Calculated properties

We ran PBE+D3(BJ) on arsenic at the selenium position in ordered SnS1.5Se0.5 (space group P3m1, no. 156) (1 of 4 replaced) and found that its lattice parameter a is 3.690 Å, its lattice constant c is 11.89 Å, its mean dopant–neighbour distance over the 3 closest atoms is 2.729 Å and its volumetric strain based on volume per atom is -0.321 %.
When the (100) surface plane of Al2YN3 (space group P21/m, no. 11) (11.1 Å thick film) is calculated with PBE (remark: doubtful: it includes the strain energy of another functional's geometry), the E_surf is 2.61 J m⁻².
When ZnCdMgO3 (space group P3m1, no. 156) is calculated with MACE-MPA-0 (machine-learned potential), the formation enthalpy is -1.78 eV atom⁻¹.
We ran vdW-DF-cx on the (100) surface plane of ScYN2 (space group P4/nmm, no. 129) (10.1 Å thick film) and found that its VBM depth below vacuum is 3.14 eV.
We ran PET-OMat-S (machine-learned potential) on the neutral sulfur self-interstitial in ordered CdS0.25Se0.75 (space group P3m1, no. 156) (32-atom cell, μi = μi(pure element)) and found that its E_f is 1.25 eV.
When GaSc2N3 (space group Immm, no. 71) is calculated with r2SCAN+D3(BJ), the G_VRH is 138.5 GPa, the isotropic Young's modulus in the Voigt–Reuss–Hill (VRH) scheme is 343.7 GPa, the νH is 0.241, the aggregate compressional wave velocity VP is 8.804 km s⁻¹, the polycrystalline transverse sound velocity is 5.142 km s⁻¹ and the θD^el is 771.5 K.
When CdHgZnTe3 (space group P1) is calculated with RPBE, the calculated band gap is 0.48 eV.
When a sheet of In3Sb3Se2STe6 is calculated with BLYP (remark: doubtful), the VBM depth below vacuum is 5.64 eV.
When the (110) surface plane of B3 MgO (11.2 Å thick film) is calculated with r2SCAN+rVV10, the calculated band gap is 3.53 eV. When bulk MgO (Fm-3m) is measured, the band gap is 7.8 eV.
We ran PET-OMAD-S (machine-learned potential) on Ga2In2AlP5 (space group I-4m2, no. 119) and found that its stiffness matrix element C44 is 47.49 GPa, its highest Γ-point phonon frequency of the simulation cell is 429.0 cm^-1 and its ΔH_mix relative to In3Ga2P5 (I-4m2) and Al3Ga2P5 (I-4m2) is 6.009 meV/atom.
We ran PBE on W4Nb (space group R-3m, no. 166) and found that its lattice parameter a is 4.531 Å, its lattice constant c is 13.88 Å, its ρ_calc is 16.72 g/cm³, its average distance from each atom to its closest neighbor is 2.764 Å and its minimum atomic pair distance r_min is 2.755 Å.
We ran LDA on the neutral zinc vacancy (next to 3 S and 1 Se) in ordered ZnS0.5Se0.5 (space group R3m, no. 160) (28-atom cell, μi = μi(pure element)) (remark: doubtful: it includes the strain energy of another functional's geometry) and found that its E_f is 3.82 eV.
When ordered Mg0.75Zn0.25O (space group C2/m, no. 12) is calculated with LDA+U, the calculated maximum gap around the Fermi energy is 3.365 eV and the calculated gap between the highest occupied and lowest unoccupied levels is 3.365 eV.
When titanium at the niobium position (site 4 of 4) in Nb6AsP5 (space group C2, no. 5) (1 of 30 replaced) is calculated with r2SCAN, the energy of substitution is -0.19 eV.
We ran PBEsol on TaTiSi4 (space group F222, no. 22) and found that its lattice parameter a is 4.774 Å, its b lattice parameter is 8.239 Å, its lattice constant c is 8.566 Å, its ρ_calc is 6.725 g/cm³, its average distance from each atom to its closest neighbor is 2.530 Å and its mean Ta–neighbor distance (10 nearest neighbors) is 2.680 Å.
We ran optB88-vdW on a sheet of ZrNCl (space group R-3m) (2 layers) and found that its CBM depth below vacuum is 5.11 eV.
When the (001) surface plane of Ag2Au3 (space group Immm, no. 71) (7.2 Å thick film) is calculated with PBE, the calculated band gap is 0.00 eV.
When the (010) surface of Sc4InN5 (space group Immm) (6.8 Å film) is calculated with PBE, the CBM depth below vacuum is 3.10 eV.
We ran SevenNet-0 (machine-learned potential) on the (11-20) surface plane of Co2Fe (space group P-6m2, no. 187) (4.9 Å thick film) and found that its E_surf is 2.21 J m⁻².
When the (100) surface plane of FeLiP (space group P4/nmm, no. 129) (7.3 Å thick film) is calculated with PBEsol (remark: doubtful), the calculated band gap is 0.00 eV.
When P substituting for Te in wurtzite MgTe (space group P63mc) (under -0.75% of biaxial strain in the (0001) plane, 5.56% P) is calculated with PBE, the lattice parameter a is 4.572 Å, the lattice constant c is 7.472 Å, the mean dopant–neighbour distance over the 4 closest atoms is 2.508 Å and the volumetric strain based on volume per atom is -0.990 %.
When a two-dimensional (2D) nanosheet of InOBr (space group Pmmn, no. 59) (2L) is calculated with HSE06@PBE, the VBM depth below vacuum is 7.96 eV.
We ran r2SCAN on As substituting for S in rock-salt MgS (space group Fm-3m) (12.5% As) and found that its lattice parameter a is 5.247 Å, its mean dopant–neighbour distance over the 6 closest atoms is 2.659 Å and its volumetric strain based on volume per atom is 2.530 %.
We ran PBE+D2 on the (001) surface plane of tetragonal rutile VO2 (7.0 Å thick film) and found that its vacuum work function is 4.66 eV. Experimentally, VO2 (P21/c) has a work function of 4.81 eV.
When silicon at the aluminum position in AlGaO3 (space group R3c, no. 161) (1 of 8 replaced) is calculated with PBEsol, the lattice parameter a is 4.909 Å, the lattice constant c is 13.20 Å, the mean dopant–neighbour distance over the 6 closest atoms is 1.830 Å and the volumetric strain based on volume per atom is 0.748 %.
When Si2GeO6 (space group C222, no. 21) is calculated with HSE06, the calculated band gap is 6.53 eV.
When the neutral sulfur vacancy (site 4 of 6) in HgCd2S3 (space group P3m1, no. 156) (simulation box of 36 atoms) is calculated with PBEsol, the calculated maximum gap around the Fermi energy is 0.495 eV and the calculated gap between the highest occupied and lowest unoccupied levels is 0.495 eV.
When the neutral platinum vacancy in a sheet of PtS2 (simulation box of 36 atoms) is calculated with PBE, the thickness excluding van der Waals radii is 2.561 Å, the average outward relaxation of the first-neighbor shell around the defect is 0.120 Å and the largest displacement magnitude among host-lattice atoms is 0.121 Å.
We ran SCAN on calcite-type VBO3 and found that its calculated band gap is 0.57 eV.
When Laves phase Bi2Rb is calculated with PBE (remark: doubtful), the DOS within ~0.4 eV of EF is 0.571 states/eV per atom.
We ran revPBE on the (100) surface plane of Co4Ir (space group C2/m, no. 12) (3.6 Å thick film) and found that its net magnetization is 1.53 μB/atom.
We ran PBEsol on selenium at the iodine position in wurtzite LiI (1 of 18 replaced) and found that its lattice parameter a is 4.530 Å, its lattice constant c is 7.140 Å, its mean dopant–neighbour distance over the 4 closest atoms is 2.598 Å and its volumetric strain based on volume per atom is -1.470 %.